Simulation summary

| crystal | symmetry | system | theory | remark | result | experimental value |
|---|---|---|---|---|---|---|
| C3Lu4NY4 | C2/m | - | PET-MAD-S 1.6 (machine-learned potential) | - | V/N 21.7 Å³ per atom | - |
| Cd5HgS3Se3 | P3m1 | Zn_Hg defect, substituted fraction x = 1/4 | PBE0 | - | calculated max. energy gap near EF 1.922 eV; calculated energy gap between occupied and unoccupied states 1.922 eV | - |
| MgBi2Te4 | R-3m | neutral Bi vacancy, 28-atom cell | DSH | doubtful | total magnetization of the cell 1 μ_B | - |
| Hf4SnC2Se | P-6m2 | (11-20) surface, 8.4 Å film | optPBE-vdW | - | WF 3.93 eV | - |
| scheelite-type O4ScV | - | - | HSE06 | - | a-axis length 4.837 Å; c-axis length 10.64 Å | - |
| intermetallic Co3Ni | I4/mmm | - | PBEsol | - | a-axis length 3.480 Å; c-axis length 6.873 Å; calculated density 9.396 g/cc; mean nearest-neighbour (NN) spacing 2.445 Å; minimum atomic pair distance r_min 2.445 Å | - |
| Cs2ThI6 | Fm-3m | - | HSE06 | - | a-axis length 12.29 Å; calculated density 4.504 g/cc; mean nearest-neighbour (NN) spacing 3.347 Å; average distance between each I atom and its closest neighbour 3.062 Å | - |
| GeSnTe3 | Ima2 | - | PBEsol | - | near-Fermi-level density of states (DOS, window half-width ≈ 0.4 eV) 0.373 states/eV per atom | - |
| strontium calcium platinum boride SrCaPt8B2 | P6/mmm | C_B defect, 16.7% C substitution | r2SCAN | - | near-Fermi-level density of states (DOS, window half-width ≈ 0.4 eV) 0.456 states/eV per atom | - |
| Zr4CrZn3 | P4/mmm | - | HSE06 | doubtful: it includes the strain energy of another functional's geometry | formation enthalpy -0.05 eV atom⁻¹ | - |
| intermetallic Mg5Sn2 | Ibam | (010) face, 14.1 Å thick layer | r2SCAN | doubtful | near-Fermi-level density of states (DOS, window half-width ≈ 0.2 eV) 0.426 states/eV per atom | - |
| IrRh2Pt | P4/mmm | - | r2SCAN | - | V/N 14.2 Å³ per atom | - |
| AlAsIn2N2 | Imm2 | neutral Va_Al defect, vs. pure elements, 30 atoms/cell | PBEsol | - | defect formation enthalpy ΔHf 3.97 eV | - |
| 1T-ZrTe2 | P-3m1 | Mg substituting for Zr, 1 in 9 | r2SCAN | doubtful: it includes the strain energy of another functional's geometry | energy of substitution 2.03 eV | - |
| thallium copper selenide TlCuSe | P4/nmm | neutral F_i defect, vs. pure elements, 24 atoms/cell | HSE06 | doubtful: it includes the strain energy of another functional's geometry | defect formation enthalpy ΔHf -2.32 eV | - |
| intermetallic TaCo2Ni | - | (0001)-oriented slab, about 12 Å thick, orientation given in the ordered crystal's axes, with iridium in place of the outermost cobalt | r2SCAN | doubtful | WF 5.37 eV | - |
| Ca6Li2N3NaSe3 | C2/m | - | r2SCAN | - | reciprocal of the direction-averaged inverse hole effective mass 0.471 m0; enthalpy of mixing ΔH_mix from the P4/mmm end members LiCa2NSe and NaCa2NSe -2.039 meV per atom | - |
| S7Se3Sn3Zr2 | P1 | Nb_Zr defect (next to 6 S), substituted fraction x = 1/4 | r²SCAN+D3(BJ)-ATM | - | total magnetization of the cell 1 μ_B; maximum atom-resolved spin moment 0.466 μ_B | - |
| IrGa4Al | I4/mcm | - | HSE06 | - | elastic stiffness coefficient c33 270.2 GPa; elastic stiffness coefficient c44 20.19 GPa; VRH Poisson's ratio 0.331 | - |
| indium telluride In2Te | Cmcm | (100) face, 8.7 Å thick layer | r²SCAN+SOC | - | near-Fermi-level density of states (DOS, window half-width ≈ 0.2 eV) 0.330 states/eV per atom | - |
| gallium aluminum arsenide GaAlAs2 | P-3m1 | (11-20) face, 9.4 Å thick layer | SCAN+rVV10 | doubtful: the cell's symmetry or starting geometry may have kept it from a lower structure | near-Fermi-level density of states (DOS, window half-width ≈ 0.2 eV) 0.345 states/eV per atom | - |
| tin mercury selenide Sn5HgSe6 | C2/m | (010) face, 6.3 Å thick layer | r2SCAN | - | near-Fermi-level density of states (DOS, window half-width ≈ 0.2 eV) 0.294 states/eV per atom | - |
| 15R-ZnS | R3m | - | PET-MAD-S 1.6 (machine-learned potential) | - | V/N 19.6 Å³ per atom | volume = 19.85 Å³/atom (15-layer polytype, diffraction) |
| ScZrPd6 | P4/mmm | Hf substituting for Zr, 1 in 4 | PBEsol | - | energy of substitution -0.19 eV | - |